Calculated properties

| crystal | symmetry | system | method | calculated band-gap energy [eV] | expt. |
|---|---|---|---|---|---|
| orthorhombic In6S2OSe6 | Imm2, #44 | - | HLE16 | 1.73 | - |
| monoclinic CmS2 | P2_1/m, #11 | - | HISS | 0.00 | - |
| Cd2Ga2O5 | R3m | +1.8% shear strain between [0001] and [11-20] | PBEsol | 0.00 | - |
| cubic La3Au3Sb4 | I-43d, #220 | - | ωB97X | 4.40 | band gap 0.15 eV (polycrystal, optical reflectivity) |
| Ag2Mo2O7 | P-1 | -1% biaxial strain in the (100) plane | GW (G0W0@r2SCAN) | 3.62 | unstrained Ag2Mo2O7 (P-1): band gap 2.63 eV (diffuse reflectance) |
| orthorhombic Nb4Pt3Rh | Pmmm, #47 | - | r2SCAN+rVV10 | 0.00 | - |
| monoclinic HgScAlSe2Te2 | C2, #5 | keeping the HgAlGaSe2Te2 lattice | evGW0@r2SCAN | 2.01 | - |
| cubic IrMo7 | Fm-3m, #225 | - | r2SCAN | 0.00 | - |